Simulation summary

According to GW (G0W0 from HSE06), B2Al3N4P [I-4m2] has a computed band gap of 2.61 eV.

According to PET-MAD-S 1.6 (machine-learned potential), Mg7HgS6Se2 [P3m1] has a volume of 24.0 Å³/atom.

At the DFT-PBEsol level, Sc2Y5LaO12 [P1] shows a volume of 14.2 Å³/atom.

According to DFT-r2SCAN, stannite copper zinc germanium selenide (+3% uniaxial strain along [110]) has a strain energy Es of 4.792 meV/atom and a uniaxial tensile stress (negative in compression) of 2.328 GPa.

According to DFT (LDA), La2RbCsO4 [P-6m2] has an enthalpy of formation of -2.88 eV per atom.

According to rVV10, C10H9BrClNO2 [P21] (at 2 GPa) has a volume of 9.6 Å³/atom. Experimentally, C10H9BrClNO2 (P21) at ambient pressure has a volume of 10.69 Å³/atom (110 K, diffraction).

At the DFT-r2SCAN level, Sb4MnSe8 [R-3m] shows a volume of 26.3 Å³/atom.

According to MACE-MPA-0 (machine-learned potential), AgPd2Mg [Fm-3m] has a frequency of the lowest Γ-point optical mode (negative values denote imaginary frequencies) of 109.6 cm⁻¹.

At the DFT-PBEsol level, Ga4S4SeTe [C2/m] (at 12 GPa) shows a density of states N(E) averaged over approximately EF ± 0.2 eV of 0.381 states/eV per atom.

At the DFT-r2SCAN level, Ru6PdPtSi4 [Pm] shows a theoretical density of 10.58 g/cc, an avg. NN distance rNN of 2.416 Å, a unit-cell edge length a of 5.466 Å, a lattice parameter b of 3.992 Å, a c-axis length of 7.339 Å and a β (conventional cell) of 90.34 °.

At the DFT-r2SCAN level, Hf3RuCoSi4 [Cm] shows an enthalpy of formation of -0.75 eV per atom.

According to DFT-PBEsol, B3AlAs4 [Amm2] has a computed band gap of 0.30 eV.

According to optPBE-vdW, Zn2Ru4VNb [P4/mmm] (+0.5% uniaxial strain along [110]) has a computed band gap of 0.00 eV.

At the DFT-r2SCAN level, SrTiN2O8 [C2/c] (-1.2% biaxial strain in the (100) plane) shows a volume of 11.3 Å³/atom.

At the PET-OMat-S (machine-learned potential) level, Ti2FeSi2 [P4/mbm] (+0.5% biaxial strain in the (100) plane) shows a volume of 14.0 Å³/atom.

According to PET-MAD-S 1.6 (machine-learned potential), Pb4GeS5 [I4] has an enthalpy of formation of -0.59 eV per atom.